Simulation summary

[HSE12s] MoIr in P4/mmm (remark: without LO-TO splitting): highest zone-center phonon = 173 cm⁻¹
[DFT (PBEsol)] L12 Ni3Ge in Pm-3m, +0.8% uniaxial strain along [111] (remark: without LO-TO splitting): highest zone-center phonon = 299 cm⁻¹
[r²SCAN+D3(BJ)] triclinic Ti₂S₄Br₃Cl in P1, in the Hf₂S₄Br₃Cl lattice (remark: without LO-TO splitting): highest zone-center phonon = 590 cm⁻¹
[PET-OMAD-S (machine-learned potential)] alpha′-Ag3In in Pm-3m, +1% uniaxial strain along [111], other dimensions held (remark: without LO-TO splitting): highest zone-center phonon = 155 cm⁻¹
[hybrid DFT (HSE06)] CaZrHf2O7 in C2 (remark: without LO-TO splitting): highest zone-center phonon = 852 cm⁻¹
[hybrid DFT (HSE06)] hexagonal Ba-Pt-Zn compound BaPtZn in P6₃/mmc, +2% [112̄0] uniaxial strain (remark: without LO-TO splitting): highest zone-center phonon = 159 cm⁻¹
[SevenNet-0 (machine-learned potential)] tetragonal W-Mo-Sn compound WMoSn in I4/mmm, at 4.5 GPa (remark: without LO-TO splitting): highest zone-center phonon = 193 cm⁻¹
[DFT (r2SCAN)] Pd3Zn2Al in Cmmm (remark: without LO-TO splitting): highest zone-center phonon = 292 cm⁻¹
[DFT (PBEsol)] RbAuH2I4 in I222, on the lattice of RbAgH2I4 (remark: without LO-TO splitting): highest zone-center phonon = 793 cm⁻¹
[hybrid DFT (HSE06)] orthorhombic Y-Rh-Au-In compound YRhAuIn in Pmmm (remark: without LO-TO splitting): highest zone-center phonon = 180 cm⁻¹
[DFT (r2SCAN)] tetragonal rubidium magnesium cadmium arsenide Rb₂MgCdAs₂ in P4̄m2 (remark: without LO-TO splitting): highest zone-center phonon = 255 cm⁻¹
[DFT (r2SCAN)] orthorhombic lead cadmium selenide PbCd₂Se₃ in Imm2, in the PbCd₂S₃ lattice (remark: without LO-TO splitting): highest zone-center phonon = 221 cm⁻¹
[r²SCAN+rVV10] tetragonal vanadium telluride V₃Te₂ in I4/mmm (remark: without LO-TO splitting): highest zone-center phonon = 345 cm⁻¹
[DFT (PBEsol)] delafossite YCuO₂ in R3̄m, +2% [112̄0] uniaxial strain (remark: without LO-TO splitting): highest zone-center phonon = 674 cm⁻¹
[PET-OMAD-S+D3(BJ) (machine-learned potential)] monoclinic barium lanthanum bismuth oxide Ba₂LaBiO₆ in C2/m (remark: without LO-TO splitting): highest zone-center phonon = 618 cm⁻¹
[DFT (r2SCAN)] monoclinic tin titanium oxide SnTiO₃ in P2₁/m (remark: without LO-TO splitting): highest zone-center phonon = 792 cm⁻¹; vs measured: SnTiO3 (R-3): highest zone-centre phonon = 706 cm⁻¹ (powder, 300 K, Raman)
[PET-MAD-S 1.6 (machine-learned potential)] MgZnSe2 in P3m1 (remark: without LO-TO splitting): highest zone-center phonon = 294 cm⁻¹
[DFT (r2SCAN)] W2B in I4/mcm, +4.5% uniaxial strain along [100] (remark: without LO-TO splitting): highest zone-center phonon = 579 cm⁻¹
[EAM (force field)] Ti2Ag in I4/mmm, -1% uniaxial strain along [001] (remark: without LO-TO splitting): highest zone-center phonon = 244 cm⁻¹
[PET-OMAD-S (machine-learned potential)] hexagonal rubidium beryllium phosphide RbBeP in P6̄m2, in the RbBeAs lattice (remark: without LO-TO splitting): highest zone-center phonon = 497 cm⁻¹
[DFT (r2SCAN)] BaSrFe2C6 in Fm-3m (remark: doubtful; without LO-TO splitting): highest zone-center phonon = 533 cm⁻¹
[hybrid DFT (HSE06)] RbSnH in Ama2, on the lattice of KSnH (remark: without LO-TO splitting): highest zone-center phonon = 1589 cm⁻¹
[DFT (PBEsol)] trigonal thallium sodium silver selenide TlNaAg₂Se₂ in P3̄m1 (remark: without LO-TO splitting): highest zone-center phonon = 165 cm⁻¹
[DFT (r2SCAN)] orthorhombic Au₃NbSe₂Te₂ in Cmm2, in the Ag₃NbSe₂Te₂ lattice (remark: without LO-TO splitting): highest zone-center phonon = 276 cm⁻¹
[PET-OMat-S+D3(BJ) (machine-learned potential)] Hf3Zr2S6Se4 in P3m1, at 2 GPa (remark: without LO-TO splitting): highest zone-center phonon = 347 cm⁻¹
[DFT (PBEsol)] rhombohedral NbMoCN in R3m (remark: without LO-TO splitting): highest zone-center phonon = 713 cm⁻¹
[DFT (PBEsol)] monoclinic Ca₂VAsO₇ in Cm, +0.5% [100] uniaxial strain (remark: without LO-TO splitting): highest zone-center phonon = 912 cm⁻¹
[DFT (PBEsol)] monoclinic InGa₂Al₃As₄Sb₂ in Cm, -3% [100] uniaxial strain (remark: without LO-TO splitting): highest zone-center phonon = 359 cm⁻¹
[PET-MAD-S 1.6 (machine-learned potential)] tetragonal Nb-Co-Ir compound Nb₄Co₃Ir in I4/mmm, -1.5% [110] uniaxial strain (remark: without LO-TO splitting): highest zone-center phonon = 281 cm⁻¹
[DFT (LDA)] L12 PdCu₃, at 4.5 GPa (remark: without LO-TO splitting): highest zone-center phonon = 272 cm⁻¹
[PET-OMat-S (machine-learned potential)] tetragonal titanium germanide TiGe₂ in I4/mmm (remark: without LO-TO splitting): highest zone-center phonon = 209 cm⁻¹
[PET-OMat-S (machine-learned potential)] Cd4ZnSeTe4 in R3m (remark: without LO-TO splitting): highest zone-center phonon = 179 cm⁻¹